When hexagonal Nb3Te4 in #176 is calculated with r²SCAN+rVV10, the B_0 is 66 GPa. When it is measured, the bulk modulus is 70 GPa (synchrotron powder X-ray diffraction in a diamond anvil cell).
When Zr6Ti4Al3Sb3 in P-62m is calculated with DFT (r2SCAN), the B_0 is 117 GPa.
We ran DFT (r2SCAN) on tetragonal ditantalum silicide in #140 and found that its B_0 is 229 GPa.
We ran DFT (r2SCAN) on CuAu-ordered GaAlAs2 in P-4m2 and found that its B_0 is 74 GPa.
When tetragonal silicon(IV) sulfide is calculated with DFT (r2SCAN), the B_0 is 30 GPa.
When orthorhombic barium digermanide is calculated with r²SCAN+rVV10, the B_0 is 34 GPa.
We ran DFT (r2SCAN) on monoclinic Ti3GeO8 in #10 and found that its B_0 is 237 GPa.
When rhombohedral K2Cd3F8 in #166 is calculated with DFT (r2SCAN), the B_0 is 38 GPa.
When tetragonal Rh2MoO6 in #136 is calculated with DFT (r2SCAN), the B_0 is 252 GPa.
We ran DFT (r2SCAN) on tetragonal Ba8Zr3Sb4O24 in #139 and found that its B_0 is 138 GPa.
When orthorhombic Pd3Te2 in #63 is calculated with r²SCAN+rVV10, the B_0 is 122 GPa.
When Ba2YNbO6 in Fm-3m is calculated with DFT (r2SCAN), the B_0 is 148 GPa.
When tetragonal GdPt2Si2 in #129 is calculated with DFT (r2SCAN), the B_0 is 165 GPa.
We ran r²SCAN+rVV10 on monoclinic ScTe3 in #11 and found that its B_0 is 28 GPa.
When rhombohedral LuBi3O6 in #148 is calculated with DFT (r2SCAN), the B_0 is 60 GPa.
We ran DFT (r2SCAN) on ZrOsGe in P-62m and found that its B_0 is 213 GPa.
When YNiSi in Pnma is calculated with DFT (r2SCAN), the B_0 is 116 GPa.
We ran DFT (r2SCAN) on orthorhombic HfTaN3 in #62 and found that its B_0 is 277 GPa.
We ran DFT (r2SCAN) on Y3Rh2Cd3 in P-62m and found that its B_0 is 81 GPa.
We ran DFT (r2SCAN) on hexagonal Zr2Se in #194 and found that its B_0 is 112 GPa.
When wurtzite InSb in P63mc is calculated with DFT (r2SCAN), the B_0 is 43 GPa. When InSb (F-43m) is measured, the bulk modulus is 46.7 GPa.
When tetragonal Ga2GeTe in #122 is calculated with DFT (r2SCAN), the B_0 is 53 GPa.
We ran DFT (r2SCAN) on ilmenite lithium metaniobate and found that its B_0 is 91 GPa. In the lab, LiNbO3 (R3c) shows a bulk modulus of 112 GPa.
When NbGe2 in I4/mmm is calculated with DFT (r2SCAN), the B_0 is 152 GPa.
When Y3ScO in Pm-3m is calculated with DFT (r2SCAN), the B_0 is 66 GPa.
We ran DFT (r2SCAN) on 2H-SiC in P63mc and found that its B_0 is 228 GPa. In the lab, SiC (β, F-43m) shows a bulk modulus of 220 GPa.
We ran DFT (r2SCAN) on orthorhombic HfZr2N in #36 and found that its B_0 is 139 GPa.
When BaB2S4 in Cc is calculated with r²SCAN+rVV10, the B_0 is 36 GPa.
We ran DFT (r2SCAN) on cubic WSi in #198 and found that its B_0 is 249 GPa.
We ran DFT (r2SCAN) on tetragonal NdScSb in #139 and found that its B_0 is 70 GPa.
When monoclinic Hf6CN5 in #12 is calculated with DFT (r2SCAN), the B_0 is 273 GPa.
We ran DFT (r2SCAN) on orthorhombic zirconium digermanide in #63 and found that its B_0 is 117 GPa.